First-principles data

| Compound | Symmetry | Case | Method | Remark | Result | lab value |
|---|---|---|---|---|---|---|
| Hf5NbC6 | C2/m | (010) surface, 9.8 Å film | GGA-PBE | - | mean distance to the nearest neighbour 2.187 Å; distance between the film's outermost nuclei 7.937 Å; shortest distance between two atoms 2.116 Å | - |
| fluorite-type LuH2 | Fm-3m | neutral H vacancy, 24-atom cell | r²SCAN | - | density of states within about 0.4 eV of the Fermi level 0.220 states/eV per atom | - |
| tetragonal ZrO$_2$ | - | (100) facet, 9.0 Å film | GGA-PBEsol | - | surface energy 1.53 J/m² | ZrO2 (tetragonal, P42/nmc): mean surface energy = 0.9 J/m² (powder, nanostructure, surface enthalpy, nanocrystalline, area from XRD crystallite size, oxide melt solution calorimetry) |
| AuPd | - | (11-20) surface slab, about 8 Å thick ({110} on the underlying cubic axes), with Pt for the outermost Pd | GGA-PBEsol | - | calculated band gap 0.00 eV | - |
| ordered KCl$_{0.5}$Br$_{0.5}$ | R-3m | - | r²SCAN | - | lattice constant a 4.557 Å; lattice constant c 22.36 Å | - |
| ottemannite Sn2S3 | Pnma | (010) surface, 3.8 Å film | GGA-PBEsol | - | calculated band gap 2.14 eV | bulk Sn2S3 (Pnma): band gap = 1.1 eV |
| Sn$_3$S$_2$Se$_4$ | Cm | nanosheet, 1 layer | PBE+D3(BJ) | doubtful | mean electron effective mass 0.34 electron masses | - |
| MoWSe$_3$Te | C2/m | nanosheet, 2 layers | PBE+D3(BJ) | - | ionization potential 4.48 eV | - |
| CrMo$_2$TaN$_4$ | P3m1 | neutral Ta$_\text{Cr}$ center, 32-atom cell, from the pure elements | AM05 | doubtful: it includes the strain energy of another functional's geometry | formation energy -0.95 eV | - |
| In$_5$CuNi$_6$ | Pmm2 | - | GGA-PBE | doubtful: it includes the strain energy of another functional's geometry | formation energy -0.08 eV per atom | - |
| MgCdHgS3 | P3m1 | - | GGA-PBEsol | - | lattice constant a 4.106 Å; lattice constant c 9.977 Å | - |
| Al$_2$GaInSb$_4$ | Cm | - | PET-OMat-S (machine-learned potential) | - | formation energy -0.13 eV per atom | - |
| FePTe$_3$ | C2/m | - | rev-vdW-DF2 | - | formation energy -0.02 eV per atom | - |
| SnPb$_2$Se$_3$ | P-3m1 | (11-20) facet, 4.3 Å film | GGA-PBEsol | - | electron affinity 3.37 eV | - |
| zinc blende BP | - | (110) facet, 8.0 Å film | revPBE | - | ionization potential 5.61 eV | - |
| 2H-SnS$_2$ | P-3m1 | nanosheet, 4 layers | PBE+D3(BJ) | - | calculated band gap 1.39 eV | SnS2 (P-3m1): band gap = 2.27 eV (monolayer) |
| beta-Si$_3$N$_4$ | P6$_3$/m | (0001) facet, 7.3 Å film | HSE06@PBE | - | electron affinity 3.27 eV | Si3N4 (amorphous): electron affinity = 2.1 eV |
| stishovite (SiO2) | P42/mnm | (100) surface, 8.5 Å film | GGA-PBEsol | - | calculated smallest direct gap 4.492 eV | bulk SiO2 (P42/mnm): optical gap = 8.75 eV (single crystal, 290 K, optical absorption threshold) |
| AlInPAs | R3m | neutral As$_\text{In}$ center, 28-atom cell, from the pure elements | PW91 | doubtful: it includes the strain energy of another functional's geometry | formation energy 1.65 eV | - |
| S | P3221 | I substituting for S, 1 in 27 | GGA-PBE | - | lattice constant a 5.254 Å; lattice constant c 4.421 Å; mean distance from the doped site to its 2 nearest neighbours 2.739 Å; change in volume per atom 3.361 % | - |
| TaMo5 | Cmmm | Pb substituting for Mo (next to 4 Mo and 4 Ta), 20% Pb | r²SCAN | doubtful | lattice constant b 13.47 Å | - |
| B27 FeB | - | (001) facet, 8.0 Å film | GGA-PBE | - | surface energy 2.72 J/m² | - |
| GeCrTe$_3$ | - | nanosheet | GGA-PBEsol | - | calculated gap between filled and empty levels 0.183 eV; calculated widest gap near the Fermi level 0.503 eV | - |
| bcc Au | - | (110) facet, 9.2 Å film | GGA-PBEsol | - | surface energy 1.09 J/m² | Au (Fm-3m): mean surface energy = 1.4 J/m² (solid-vapor) |